Computed values

H4MgCdO4 (P1) by MACE-MPA-0 (machine-learned potential) → bulk modulus B0 64 GPa
CdPbSe2 (P4/mmm) by MS2 → V/N 25.9 Å³/atom
β-MgAgSb (P4/nmm), biaxially strained by +1.5% in the (100) plane by HSE06 hybrid DFT → calculated band-gap energy 0.00 eV [lab value: unstrained MgAgSb (I-4c2): band gap 0.16 eV (estimate from experiment)]
MgHgMo₂N₄ (P3̄m1) by GGA-PBEsol → V/N 11.4 Å³/atom